- As$_5$P$_3$ [P3m1]: r2SCAN+D3(BJ) (remark: without LO-TO splitting) top zone-centre optical mode 405 1/cm
- PdSi [P4/nmm]: HSEsol+SOC min. optical phonon freq. at Γ (imag. as negative) 145.2 1/cm
- Sc$_6$BCSn$_2$ [Fm-3m]: rMS-RPBEl density of states within about 0.4 eV of the Fermi energy 0.359 states/eV per atom, ΔH$_{mix}$ relative to Sc$_3$BSn (Pm-3m) and Sc$_3$CSn (Pm-3m) -7.770 meV atom⁻¹
- rhombohedral Bi2Te3 [R-3m]: r2SCAN+D3(BJ) formation energy per atom -0.27 eV per atom; vs measured: formation enthalpy -77.4 kJ/mol, or -0.16 eV/atom (298 K)
- VP$_2$ [C2/m], uniaxial strain ∥ [001]: +0.8%: PBEsol volume per atom 13.3 A^3/atom
- wolframite-type InVO$_4$, +1.5% isotropic strain within the (001) plane: MACE-MPA-0 (machine-learned potential) volume per atom 11.7 A^3/atom; vs measured: unstrained InVO4 (Cmcm): volume 13.53 Å³/atom (diffraction)
- Cr$_2$Ir [Cmcm]: HISS density of states within about 0.2 eV of the Fermi energy 0.466 states/eV per atom
- ZrRh2Li [P4/mmm]: HSE06 C13 131.3 GPa, C33 233.5 GPa, C44 67.81 GPa, Hill-averaged Poisson ratio 0.320, longitudinal acoustic velocity (polycrystalline average) 5.274 km/s, aggregate shear-wave velocity V$_S$ 2.715 km/s
- SrAg$_5$ [P6/mmm], +3% isotropic strain within the (11-20) plane: CHGNet 0.3.0 (machine-learned potential) min. optical phonon freq. at Γ (imag. as negative) 17.32 1/cm
- Al$_3$Pt [Pm-3m]: MS-B86bl volume per atom 15.0 A^3/atom
- ordered In$_{0.75}$Al$_{0.25}$Sb [P3m1]: SCAN+rVV10 volume per atom 33.0 A^3/atom
- TlGa$_3$Al$_2$P$_6$ [P3m1]: rSCAN (remark: doubtful: the cell isn't fully relaxed) formation energy per atom -0.45 eV per atom
- KGaGeSeS$_3$ [P1]: PBEsol bulk modulus B$_0$ 22 GPa
- LaTi$_2$Zn$_4$ [I4/mmm]: HSE06 calculated E$_g$ 0.00 eV
- tetragonal SiS2 [I-42d]: r2SCAN formation energy per atom -0.76 eV per atom; vs measured: SiS2 (Ibam): formation enthalpy -250.6 kJ/mol (298 K)
- Sc$_2$SnO$_2$ [I4/mmm]: PBEsol volume per atom 16.6 A^3/atom
- NbIr3 [Pm-3m]: PBEsol min. optical phonon freq. at Γ (imag. as negative) 139.6 1/cm
- Cd$_3$Hg$_2$S$_4$Te [Imm2]: PBEsol volume per atom 26.6 A^3/atom
- Hg2MgSSe2 [P3m1]: r2SCAN (remark: without LO-TO splitting) top zone-centre optical mode 353 1/cm
- CaGa$_2$Se$_2$Te$_2$ [Cccm]: HSE06 volume per atom 28.8 A^3/atom
- AsSb$_3$Se$_4$Te$_2$ [Pm]: rVV10 (remark: without LO-TO splitting) top zone-centre optical mode 196 1/cm
- YScGe [P4/nmm]: r2SCAN ρλ product along [001] 27.25 10⁻¹⁶ Ω m²
- TiReS$_3$Se [P3m1]: rVV10 min. optical phonon freq. at Γ (imag. as negative) 29.66 1/cm
- InGa$_4$AsBi$_4$ [R3m]: PBEsol formation energy per atom 0.04 eV per atom